Computed values

When BaIn2 [Imma] is calculated with DFT-r2SCAN (remark: without LO-TO splitting), the highest phonon wavenumber at q = 0 (without LO–TO splitting) is 137 cm^-1.
When Ba2Ga2O5 [Imma] is calculated with MACE-MPA-0 (machine-learned potential) (remark: without LO-TO splitting), the highest phonon wavenumber at q = 0 (without LO–TO splitting) is 816 cm^-1.
When ZrGaAl2 [I4/mmm] (at 10 GPa) is calculated with rVV10 (remark: without LO-TO splitting), the highest phonon wavenumber at q = 0 (without LO–TO splitting) is 333 cm^-1.
When ordered Mg0.25Hg0.5Zn0.25Se [R3m] (+2.4% [0001] uniaxial strain, lateral dimensions fixed) is calculated with SevenNet-0 (machine-learned potential) (remark: without LO-TO splitting), the highest phonon wavenumber at q = 0 (without LO–TO splitting) is 247 cm^-1.
We ran DFT-HSE06 on CsScS2 [P63/mmc] (remark: without LO-TO splitting) and found that its highest phonon wavenumber at q = 0 (without LO–TO splitting) is 369 cm^-1.
When Cs2NaAlCl6 [Fm-3m] is calculated with DFT-PBEsol (remark: without LO-TO splitting), the highest phonon wavenumber at q = 0 (without LO–TO splitting) is 340 cm^-1.
When Ba2LaFeO6 [Fm-3m] is calculated with DFT-r2SCAN (remark: not the ground state; without LO-TO splitting), the highest phonon wavenumber at q = 0 (without LO–TO splitting) is 711 cm^-1.
When Rb2ZrBr6 [I4/m] is calculated with DFT-PBEsol (remark: without LO-TO splitting), the highest phonon wavenumber at q = 0 (without LO–TO splitting) is 226 cm^-1.
When Y2AuCu [P4/mmm] is calculated with PET-MAD-S 1.6 (machine-learned potential) (remark: without LO-TO splitting), the highest phonon wavenumber at q = 0 (without LO–TO splitting) is 165 cm^-1.
When hexagonal Ni3In (under biaxial strain of +3% in the (11-20) plane) is calculated with DFT-r2SCAN (remark: without LO-TO splitting), the highest phonon wavenumber at q = 0 (without LO–TO splitting) is 262 cm^-1.
When GeAs [I4mm] is calculated with DFT-HSE06 (remark: without LO-TO splitting), the highest phonon wavenumber at q = 0 (without LO–TO splitting) is 245 cm^-1. Measurements on GeAs (C2/m) find a highest zone-centre phonon of 308 cm⁻¹ (single crystal, polarized Raman).
We ran DFT-PBEsol on AlBP2 [P3m1] (pressurized to 3 GPa) (remark: without LO-TO splitting) and found that its highest phonon wavenumber at q = 0 (without LO–TO splitting) is 710 cm^-1.
When ordered Sn0.25Si0.75 [P3m1] is calculated with DFT-PBEsol (remark: without LO-TO splitting), the highest phonon wavenumber at q = 0 (without LO–TO splitting) is 456 cm^-1.
When Ga2BP3 [Cmc21] (+0.75% uniaxial strain along [010]) is calculated with DFT-PBEsol (remark: without LO-TO splitting), the highest phonon wavenumber at q = 0 (without LO–TO splitting) is 697 cm^-1.
We ran PET-OMAD-S (machine-learned potential) on BePbSn2Te4 [P2/m] (remark: without LO-TO splitting) and found that its highest phonon wavenumber at q = 0 (without LO–TO splitting) is 177 cm^-1.
We ran DFT-PBEsol on WRh3Al4 [Pmmm] (remark: without LO-TO splitting) and found that its highest phonon wavenumber at q = 0 (without LO–TO splitting) is 413 cm^-1.